Hg7InS6Cl5 [P-1] | vdW-DF2 | unit cell dimension a 7.803 angstrom | b-axis lattice constant 10.951 angstrom | length of lattice vector c 14.411 angstrom | angle between the b and c axes 109.69 deg | angle between the a and c axes 105.76 deg | angle between the a and b axes 92.91 deg
CeSi [Pnma] | PBE | unit cell dimension a 8.189 angstrom | b-axis lattice constant 3.894 angstrom | length of lattice vector c 5.861 angstrom; vs observed: a = 8.301, b = 3.966, c = 5.965 Å (295 K, neutron powder diffraction, on the paper's own axes)
tetragonal ADA (NH6AsO4) | vdW-DF3-opt2 | unit cell dimension a 7.608 angstrom | length of lattice vector c 7.752 angstrom; vs observed: a = 7.698, c = 7.719 Å
rutile CrO2 [P42/mnm] | r2SCAN+rVV10 | unit cell dimension a 4.391 angstrom | length of lattice vector c 2.909 angstrom; vs observed: a = 4.41 Å
pyrite-type NiS2 [Pa-3] | r²SCAN | unit cell dimension a 5.701 angstrom; vs observed: a = 5.679 Å (vaesite, pyrite type)
Nowotny–Juza LiCdP | HSE06+D3 | unit cell dimension a 5.970 angstrom; vs observed: a = 6.089 Å (powder X-ray diffraction)
Y5Pb3 [P63/mcm] | B3LYP | unit cell dimension a 9.096 angstrom | length of lattice vector c 6.749 angstrom
beta-SrCN2 [R-3m] | PBE0 | unit cell dimension a 3.983 angstrom | length of lattice vector c 15.055 angstrom; vs observed: a = 3.973, c = 15.028 Å (293 K, diffraction)
TaPt3 [P21/m] | revPBE | unit cell dimension a 4.947 angstrom | b-axis lattice constant 5.622 angstrom | length of lattice vector c 9.421 angstrom | angle between the a and c axes 100.62 deg
gupeiite (Fe3Si) | LDA | unit cell dimension a 5.461 angstrom; vs observed: a = 5.64 Å
ICl [P21/c] | PBEsol | unit cell dimension a 12.364 angstrom | b-axis lattice constant 4.329 angstrom | length of lattice vector c 11.706 angstrom | angle between the a and c axes 114.08 deg
Dy2S3 [Pnma] | PBE | unit cell dimension a 7.316 angstrom | length of lattice vector c 15.199 angstrom; vs observed: a = 7.284, b = 3.881, c = 15.143 Å (diffraction, on the paper's own axes)
face-centered cubic Rh | r²SCAN | unit cell dimension a 3.800 angstrom; vs observed: a = 3.803 Å (296 K, X-ray diffraction)
LiNb3O8 [P21/c] | BLYP | unit cell dimension a 7.697 angstrom | b-axis lattice constant 5.110 angstrom | length of lattice vector c 15.665 angstrom | angle between the a and c axes 106.40 deg; vs observed: a = 7.459, b = 5.034, c = 15.27 Å (crystal structure determination, on the paper's own axes)
ZrSeS [P3m1] | r2SCAN+D3 | unit cell dimension a 3.728 angstrom | length of lattice vector c 6.014 angstrom
α-Fe | RPBE | unit cell dimension a 2.861 angstrom; vs observed: a = 2.87 Å (α)
AgAlTe2 [I-42d] | revTPSS | unit cell dimension a 6.353 angstrom | length of lattice vector c 12.071 angstrom; vs observed: a = 6.309, c = 11.85 Å (chalcopyrite, 298 K)
ZrSe3 [P21/m] | HSE06+D3 | unit cell dimension a 5.297 angstrom | b-axis lattice constant 3.705 angstrom | length of lattice vector c 9.223 angstrom | angle between the a and c axes 97.46 deg; vs observed: a = 5.415, b = 3.753 Å (monoclinic quasi-1D ZrSe3, 300 K, powder XRD, on the paper's own axes)
Y2Mo4O15 [P21/c] | revTPSS | unit cell dimension a 6.849 angstrom | b-axis lattice constant 9.657 angstrom | length of lattice vector c 10.694 angstrom | angle between the a and c axes 104.94 deg; vs observed: a = 6.811, b = 9.583, c = 10.512 Å (monoclinic, single crystal, 293 K, single-crystal X-ray diffraction, on the paper's own axes)
Ta2NiS5 [Cmcm] | revTPSS | unit cell dimension a 3.365 angstrom | b-axis lattice constant 14.415 angstrom | length of lattice vector c 14.992 angstrom; vs observed: a = 3.415, b = 12.146, c = 15.097 Å (orthorhombic, earlier experimental structure determination, on the paper's own axes)
anti-La2O3-type Mg3Sb2 | AM05 | unit cell dimension a 4.556 angstrom | length of lattice vector c 7.186 angstrom; vs observed: a = 4.573, c = 7.229 Å (D5_2)
Ba(IO3)2·H2O [C2/c] | rev-vdW-DF2 | unit cell dimension a 13.188 angstrom | b-axis lattice constant 7.947 angstrom | length of lattice vector c 9.050 angstrom | angle between the a and c axes 131.57 deg; vs observed: b = 7.981 Å (single crystal, 295 K, single-crystal X-ray diffraction, on the paper's own axes)
Na3Si17 [Fd-3m] | revTPSS | unit cell dimension a 14.696 angstrom; vs observed: a = 14.712 Å (clathrate-II, 300 K, synchrotron powder XRD)
TiBr2 [P-3m1] | optB86b-vdW | unit cell dimension a 3.603 angstrom | length of lattice vector c 6.494 angstrom; vs observed: a = 3.629, c = 6.492 Å (CdI2 type)
L12 YPt3 [Pm-3m] | revTPSS | unit cell dimension a 4.068 angstrom; vs observed: a = 4.075 Å (ordered Cu3Au type)
alpha-KYbW2O8 | BEEF-vdW | unit cell dimension a 10.915 angstrom | b-axis lattice constant 10.458 angstrom | length of lattice vector c 7.741 angstrom | angle between the a and c axes 131.37 deg
LuCo3 [R-3m] | revPBE+D3 | unit cell dimension a 4.862 angstrom | length of lattice vector c 23.765 angstrom; vs observed: a = 4.955, c = 24.101 Å (PuNi3 type, X-ray diffraction)
CsCl-type LuPd [Pm-3m] | MS2 | unit cell dimension a 3.403 angstrom; vs observed: a = 3.415 Å (diffraction)
A15 Nb3Pb | vdW-DF3-opt2 | unit cell dimension a 5.333 angstrom; vs observed: a = 5.333 Å (diffraction)
rutile MgF2 | MS2 | unit cell dimension a 4.619 angstrom | length of lattice vector c 3.045 angstrom; vs observed: a = 4.621 Å (tetragonal)
Cs3Nb2AsSe11 [Cc] | PBEsol | unit cell dimension a 15.072 angstrom | b-axis lattice constant 13.870 angstrom | length of lattice vector c 10.092 angstrom | angle between the a and c axes 97.16 deg
CrB-type YSi [Cmcm] | vdW-DF-cx | unit cell dimension a 4.248 angstrom | b-axis lattice constant 10.486 angstrom | length of lattice vector c 3.816 angstrom; vs observed: a = 4.25, c = 3.83 Å (on the paper's own axes)